antiperovskite Sc3InC (space group Pm-3m, cubic) | r2SCAN+rVV10 | average volume per atom: 18.6 A^3/atom
CoBe3 (space group I4/mmm, tetragonal) | r²SCAN | magnetization M: 0.00 μB/atom
Nb4VRh3 (space group P-4m2, tetragonal) | GGA-PBE | D_calc: 9.42 g cm⁻³ | decomposition energy ΔEd (compound minus competing phases): 85 meV/atom | cohesive energy: 6.59 eV/atom | N(EF): 1.06 per eV per atom
Li7Si2O6(AsO4) (space group Pmn21, orthorhombic) | HSE | calculated bandgap: 6.79 eV
GdMg4Pd3Ag2 (space group P2/m, monoclinic) | r²SCAN | heat of formation: -0.51 eV/atom
thallium(III) fluoride (space group R-3c, rhombohedral) | AFQMC on cohesion (against r2SCAN) | AFQMC correction to the cohesive energy: -0.05 eV/atom
Zr2Cu (space group I4/mcm) | GGA-PBE | magnetization M: 0.00 μB/atom
SnMoO4 (space group P2/c, monoclinic), spin-restricted | r²SCAN | heat of formation: -1.84 eV/atom
lithium tetrafluoroaurate (space group C2/c, monoclinic) | DD-r2SCANH with spin-orbit coupling | minimum direct energy gap less the fundamental gap with the dielectric-dependent hybrid DD-r²SCANH: 0.13 eV
zinc-blende gallium antimonide | r2SCAN+rVV10 | average volume per atom: 28.4 A^3/atom
Zn3TaO3F5 (space group Pmm2) | r²SCAN | heat of formation: -2.66 eV/atom
RaVN2F4 (space group I-4m2) | HSE | calculated bandgap: 2.10 eV
CaCd2AsP (space group P-3m1) | HSEsol | calculated Eg (direct): 1.20 eV | D_calc: 5.44 g cm⁻³ | decomposition energy ΔEd (compound minus competing phases): 4 meV/atom
Cu2CoO4 (space group P-1, triclinic) | r2SCANh | magnetization M: 0.14 μB/atom
Sc3SiN (space group Pm-3m) | r²SCAN | magnetization M: 0.00 μB/atom
SrSn2ICl5 (space group Ama2), ion: Cl, by: vacancy | the learned potential PET-MAD (on structures that it relaxed and DFT didn't) | MLIP energy barrier for chlorine migration via the vacancy mechanism: 0.36 eV | MLIP migration energy for three-dimensional vacancy-mediated Cl diffusion: 0.61 eV
SnIrS (space group P21/c, monoclinic) | GGA-PBEsol | D_calc: 10.24 g cm⁻³
BeCoO2 (space group I-42d) | a study of an altermagnet's splitting in HSE06 (with r2SCAN's k-mesh correction) (remark: from a coarse k-mesh) | mean AM spin splitting at the HSE06 level: 0.012 eV
cesium silver antimony chloride (space group P4/mmm, tetragonal) | r2SCAN+rVV10 | average volume per atom: 30.1 A^3/atom [expt.: Cs2AgSbCl6 (Fm-3m): volume = 30.32 Å³/atom (213 K, diffraction)]
trigonal hafnium molybdate (space group P-3m1, trigonal) | HSE | calculated bandgap: 4.88 eV
CuBO2 (space group R-3m, rhombohedral) | r²SCAN | D_calc: 5.88 g cm⁻³ | decomposition energy ΔEd (compound minus competing phases): 710 meV/atom | cohesive energy: 5.06 eV/atom
TiTaS4 (space group P312, trigonal) | r2SCAN+rVV10 | average volume per atom: 19.4 A^3/atom
Ba6NiSnGe (space group Immm, orthorhombic) | GGA-PBE | D_calc: 4.82 g cm⁻³ | decomposition energy ΔEd (compound minus competing phases): 72 meV/atom | cohesive energy: 2.86 eV/atom | N(EF): 0.85 per eV per atom
W3ReC3 (space group P3m1, trigonal) | r2SCAN+rVV10 | D_calc: 16.68 g cm⁻³ | decomposition energy ΔEd (compound minus competing phases): 35 meV/atom | cohesive energy: 8.19 eV/atom | N(EF): 0.22 per eV per atom